First-principles data

TaK2Br6 [Fm-3m, no. 225], ε_[110] = -1.2%, uniaxial / PBEsol / volume per atom: 30.5 Å3/atom
ordered CaZr0.5Ti0.5O3 [P4/mmm, no. 123] / rigid-ion Morse (force field) / volume per atom: 12.8 Å3/atom
CdSbTe2Cl [C2/m, no. 12] / r2SCAN+D3(BJ)-ATM / volume per atom: 31.1 Å3/atom
In7As5Sb2 [R3m, no. 160] / PET-OMAD-S+D3(BJ) (machine-learned potential) / volume per atom: 29.0 Å3/atom
ordered K0.5Na2.5As [Immm, no. 71] / MACE-MPA-0 (machine-learned potential) / volume per atom: 31.5 Å3/atom
silica [Ama2, no. 40] / rigid-ion Morse (force field) (remark: doubtful) / volume per atom: 17.0 Å3/atom [experiment: SiO2 (P3221): volume = 12.57 Å³/atom (diffraction)]
T′-La2CuO4 [I4/mmm] / r²SCAN / volume per atom: 14.4 Å3/atom [experiment: La2CuO4 (Cmce): volume = 13.58 Å³/atom (diffraction)]
Cr3Si-type PtMo3, external pressure of 5 GPa / mBEEF / volume per atom: 14.9 Å3/atom [experiment: PtMo3 (Pm-3n) at ambient pressure: volume = 15.50 Å³/atom (diffraction)]